{"compound": "Mn₃As₂O₈", "space_group": "P2₁/c, monoclinic", "method": "r2SCAN+U", "shear modulus [GPa]": 33, "E [GPa]": 88}
{"compound": "Sn₂InTe₂I", "space_group": "Cmcm, orthorhombic", "method": "r2SCAN+rVV10", "shear modulus [GPa]": 16, "E [GPa]": 39}
{"compound": "AlGa₂As₃", "space_group": "Pmn2₁, orthorhombic", "method": "r2SCAN+rVV10", "shear modulus [GPa]": 47, "E [GPa]": 116}
{"compound": "AlTaY₂C₂", "space_group": "P6₃/mmc, hexagonal", "method": "DFT (r2SCAN)", "shear modulus [GPa]": 68, "E [GPa]": 172}
{"compound": "MgBeTe2", "space_group": "I-42d", "method": "r2SCAN+rVV10", "shear modulus [GPa]": 23, "E [GPa]": 59}
{"compound": "Ho₂PbTe₄", "space_group": "Pnma, orthorhombic", "method": "DFT (r2SCAN)", "shear modulus [GPa]": 19, "E [GPa]": 49}
{"compound": "α-MnAs", "space_group": "P6₃/mmc, hexagonal", "method": "DFT (r2SCAN)", "shear modulus [GPa]": 44, "E [GPa]": 110}
{"compound": "W₄BaB₄", "space_group": "I4̄2m, tetragonal", "method": "DFT (r2SCAN)", "shear modulus [GPa]": 36, "E [GPa]": 88}
{"compound": "ReSi", "space_group": "P213", "method": "DFT (r2SCAN)", "shear modulus [GPa]": 99, "E [GPa]": 264}
{"compound": "RuCa₂O₄", "space_group": "P2₁/c, monoclinic", "method": "DFT (r2SCAN)", "shear modulus [GPa]": 44, "E [GPa]": 120}
{"compound": "V4Ir", "space_group": "I4/m", "method": "DFT (r2SCAN)", "shear modulus [GPa]": 102, "E [GPa]": 268}
{"compound": "B₂AsP", "space_group": "P3m1, trigonal", "method": "DFT (r2SCAN)", "shear modulus [GPa]": 155, "E [GPa]": 348}
{"compound": "Ti₂Zr₂Hf₃N₈", "space_group": "C2/m, monoclinic", "method": "DFT (r2SCAN)", "shear modulus [GPa]": 177, "E [GPa]": 429}
{"compound": "spinel V₂GaO₄", "method": "DFT (PBEsol)", "shear modulus [GPa]": 61, "E [GPa]": 166}
{"compound": "Cs₅Rb₁₀Cu₁₅SbO₄₀As₉", "space_group": "Cm, monoclinic", "method": "DFT (r2SCAN)", "shear modulus [GPa]": 14, "E [GPa]": 34}
{"compound": "thortveitite-type Lu₂Si₂O₇", "method": "DFT (r2SCAN)", "shear modulus [GPa]": 70, "E [GPa]": 184, "experiment": "Young's modulus 198 GPa (beta (type C), ceramic, 300 K, nanoindentation)"}